- TaHfO4 (R-3m): GGA-PBE a 3.546 angstrom, unit-cell parameter c 17.64 angstrom, ρ_calc 10.98 g/cc, mean nearest-neighbour distance 2.175 angstrom, shortest interatomic distance 2.170 angstrom
- 3C-SiC, point defect B_Si, 1/16 substitution: GGA-PBE a 4.349 angstrom, average distance from the impurity site to the 4 nearest atoms 1.753 angstrom, relative change in volume per atom -2.092 %
- Co3FeZr2 (R-3m), point defect Na_Zr, doped with 12.5% sodium: GGA-PBE a 4.980 angstrom, unit-cell parameter c 11.73 angstrom, average distance from the impurity site to the 16 nearest atoms 2.919 angstrom, relative change in volume per atom 0.218 %
- fcc Ru, point defect Au_Ru, 1/27 substitution: GGA-PBE a 3.822 angstrom, average distance from the impurity site to the 12 nearest atoms 2.762 angstrom, relative change in volume per atom 0.967 %
- RhLiO2 (I4_1/amd), point defect Zn_Li, 1/8 substitution: GGA-PBE a 6.096 angstrom, unit-cell parameter c 8.597 angstrom, average distance from the impurity site to the 6 nearest atoms 2.165 angstrom, relative change in volume per atom 1.617 %
- GeSi5 (P3m1): GGA-PBE a 3.898 angstrom, unit-cell parameter c 9.543 angstrom, ρ_calc 2.817 g/cc, mean nearest-neighbour distance 2.375 angstrom, smallest separation between two non-hydrogen atoms 2.363 angstrom
- 1T-PtSe2 (P-3m1): r2SCAN+D3(BJ) a 3.733 angstrom, ρ_calc 9.335 g/cc, mean nearest-neighbour distance 2.514 angstrom, mean interlayer distance 5.204 angstrom [expt.: a = 3.732, c = 5.072 Å (CdI2 type), density = 9.53 g/cm³]
- InGa5As6 (Cm): GGA-PBE a 21.35 angstrom, unit-cell parameter b 4.104 angstrom, unit-cell parameter c 6.761 angstrom, lattice parameter β (conventional cell) 90.00 °
- InAs (Pa-3), Sn substituting for In, 1 in 16: GGA-PBEsol a 7.433 angstrom, average distance from the impurity site to the 4 nearest atoms 2.708 angstrom, relative change in volume per atom 0.382 %
- AlGaAsSb (Pm): r²SCAN a 6.874 angstrom, unit-cell parameter b 4.175 angstrom, unit-cell parameter c 7.221 angstrom, lattice parameter β (conventional cell) 90.01 °
- GeSiO4 (Cmmm), point defect N_O (next to 1 Ge and 2 Si), +2% equibiaxial strain parallel to (001), a {001} plane of the underlying tetragonal lattice, N doping level 6.25%: GGA-PBEsol a 6.183 angstrom, unit-cell parameter b 6.252 angstrom, unit-cell parameter c 2.784 angstrom, average distance from the impurity site to the 3 nearest atoms 1.879 angstrom, relative change in volume per atom 0.521 %
- SrSi6N8 (Imm2), point defect C_N (site 1 of 3), doped with 6.25% carbon: GGA-PBEsol a 7.844 angstrom, unit-cell parameter b 9.403 angstrom, unit-cell parameter c 4.829 angstrom, average distance from the impurity site to the 2 nearest atoms 1.783 angstrom, relative change in volume per atom 0.867 %
- V2SiN2S2 (P-6m2), (0001) biaxial strain ε∥ = -2.4%, ordered-cell indexing: GGA-PBE a 2.948 angstrom, unit-cell parameter c 10.46 angstrom
- GaAlCu2Se4 (I-4): GGA-PBE a 5.660 angstrom, unit-cell parameter c 11.21 angstrom
- MoPt2Si3 (Pmc21), As substituting for Si (next to 1 Mo, 5 Pt and 2 Si), 1 in 12: GGA-PBEsol a 3.503 angstrom, unit-cell parameter b 9.167 angstrom, unit-cell parameter c 5.489 angstrom, average distance from the impurity site to the 8 nearest atoms 2.633 angstrom, relative change in volume per atom 1.019 %
- Janus PtSSe (P3m1): PBE+D3(BJ) a 3.679 angstrom, unit-cell parameter c 4.710 angstrom
- TaNbC2 (P-3m1), Hf substituting for Nb, 1 in 8: GGA-PBE a 3.716 angstrom, unit-cell parameter c 8.888 angstrom, average distance from the impurity site to the 5 nearest atoms 2.221 angstrom, relative change in volume per atom 0.665 %
- MoWSi4 (P2_1/m), point defect Al_Si (next to 2 Mo, 5 Si and 3 W), 1/16 substitution: GGA-PBEsol a 4.539 angstrom, unit-cell parameter b 4.524 angstrom, unit-cell parameter c 7.844 angstrom, average distance from the impurity site to the 10 nearest atoms 2.634 angstrom, relative change in volume per atom 0.660 %
- Cu2CeGe2 (I4/mmm): GGA-PBEsol a 4.104 angstrom, unit-cell parameter c 10.00 angstrom [expt.: a = 4.143, c = 10.156 Å (1.5 K, neutron powder diffraction)]
- Ge3Si (Pmn21), Ga substituting for Si, 1 in 8: GGA-PBEsol a 3.951 angstrom, unit-cell parameter b 6.542 angstrom, unit-cell parameter c 6.825 angstrom, average distance from the impurity site to the 4 nearest atoms 2.424 angstrom, relative change in volume per atom 0.382 %
- CuNa2LiSe2 (P-6m2), point defect Br_Se (next to 3 Cu), 1/18 substitution: GGA-PBEsol a 4.184 angstrom, unit-cell parameter c 7.927 angstrom, average distance from the impurity site to the 3 nearest atoms 2.673 angstrom, relative change in volume per atom 2.000 %
- Co21Mn2B6 (Fm-3m), point defect Pt_Co (12-fold site), 1/21 substitution: GGA-PBEsol a 10.33 angstrom, average distance from the impurity site to the 12 nearest atoms 2.511 angstrom, relative change in volume per atom 1.960 %
- Ga3P2As (I-4m2): DFT-LDA a 3.861 angstrom, unit-cell parameter c 16.37 angstrom, ρ_calc 4.708 g/cc, mean nearest-neighbour distance 2.354 angstrom, shortest interatomic distance 2.344 angstrom
- 2H-WSSe: r2SCAN+rVV10 a 3.238 angstrom, unit-cell parameter c 12.80 angstrom